## MoOs (P-6m2), (11-20) surface, 5.5 Å film
GGA-PBE results
density of states within about 0.2 eV of the Fermi energy: 0.919 states/eV per atom

## orthorhombic PdS2 (Pbca)
GGA-PBEsol results
unit cell dimension a: 5.453 Å
length of lattice vector b: 5.531 Å
unit-cell parameter c: 7.487 Å
density: 5.016 g/cm3
avg. NN distance r<sub>NN</sub>: 2.168 Å
shortest interatomic contact: 2.097 Å
measured: a = 5.46, b = 5.541, c = 7.531 Å (powder, on the paper's own axes), density 4.71 g/cm³ (orthorhombic)

## cubic InFe<sub>3</sub>C (Pm-3m, #221)
WC results
density of states within about 0.4 eV of the Fermi energy: 1.002 states/eV per atom
spin polarisation near the Fermi level: -39.20 %
maximum atom-resolved spin moment: 1.119 Bohr magnetons

## orthorhombic TiZrN (Pmn2<sub>1</sub>, #31), (100) face, d<sub>slab</sub> = 4.7 Å
PET-OMat-S (machine-learned potential) results
surface energy: 2.12 J/m2

## trigonal Ge<sub>2</sub>PbC<sub>3</sub> (P3m1, #156), sheet, 2L
LDA results
remark: doubtful
WF: 4.32 eV

## rhombohedral LaN<sub>3</sub>O<sub>6</sub> (R3m, #160), La-site Ba (Ba<sub>La</sub>), 1 out of 5
GGA-PBEsol results
computed widest band gap in the vicinity of the Fermi level: 2.139 eV
computed gap between the highest occupied and lowest unoccupied levels: 0.000 eV

## orthorhombic VTa<sub>2</sub>CN<sub>2</sub> (Amm2, #38), (010) face, d<sub>slab</sub> = 18.1 Å
GGA-PBE results
density of states within about 0.2 eV of the Fermi energy: 0.506 states/eV per atom

## cubic Co<sub>2</sub>BeSi (Fm-3m, #225), neutral Be-site vacancy (V<sub>Be</sub>), supercell size: 32 atoms
GGA-PBEsol results
mean outward relaxation of the nearest neighbours around the defect: 0.008 Å
max. displacement of host atoms: 0.022 Å

## In2TeSe (P4/mmm)
GGA-PBE results
density of states within about 0.2 eV of the Fermi energy: 0.449 states/eV per atom
average v<sub>F</sub>: 8.282 10⁵ m/s

## tetragonal VZrF<sub>6</sub> (I4/mmm, #139)
LDA+U results
maximum atom-resolved spin moment: 2.658 Bohr magnetons

## NiSi<sub>2</sub>, (111) film, approximately 9 Å thick, with W on the outermost Si sites
GGA-PBEsol results
spin polarisation near the Fermi level: 41.56 %

## hexagonal InS (P-6m2, #187)
PBE+D3(BJ) results
formation energy from the elements: -0.61 eV per atom
measured: InS (Pnnm): formation enthalpy -33 kcal/mol (298 K)